First-principles data

Ga7P6Sb [#160] by DFT-PBEsol → enthalpy of formation -0.33 eV per atom
IrC2 [Immm] by DFT-PBEsol → mean atomic volume 9.8 Å3/atom
Zn2Mg6N [#225] by PET-OMat-S (machine-learned potential) (remark: without LO-TO splitting) → maximum zone-center phonon frequency (no LO-TO splitting) 472 1/cm
1T-silicon ditelluride, +2% [11-20] uniaxial strain, lateral dimensions fixed by DFT (r2SCAN) → calculated band gap Eg 0.00 eV
IrNaF6 [#148] by DFT-PBEsol (remark: doubtful: it relaxed to a cell whose proportions differ from the given one's by over 8%) → K0 5 GPa
GaAlNP [P3m1] by DFT-PBEsol → calculated band gap Eg 0.00 eV
ScZnS2 [#166] by BEEF-vdW → enthalpy of formation -1.19 eV per atom
GaMg3Ca2 [#166] by rMS-RPBEl → mean atomic volume 27.1 Å3/atom
SnNiF6 [#148], uniaxially strained by -3% along [0001] by DFT (r2SCAN) → mean atomic volume 12.9 Å3/atom; vs measured: unstrained SnNiF6 (R-3): volume 13.18 Å³/atom (diffraction)
ZrGe2O6 [#8] by OFR2 (remark: doubtful) → electron effective mass 0.85 m₀
YVS4 [P-1] by PET-OMat-S+D3(BJ) (machine-learned potential) → lowest Γ-point phonon frequency excluding acoustic modes (imaginary reported as negative) 78.25 1/cm
Ag3Te2 [#164] by PBEsol+D3(BJ) → enthalpy of formation 0.04 eV per atom
BiCaBaH [#187] by DFT (r2SCAN) → enthalpy of formation -0.92 eV per atom
InPdHfMg [#216] by hybrid DFT (HSE06) → isotropic Poisson ratio (VRH) 0.368
Al2ZnCu4Ti [#123] by DFT (LDA) → enthalpy of formation -0.23 eV per atom
OsFrF6 [#148] by DFT-PBEsol → mean atomic volume 19.3 Å3/atom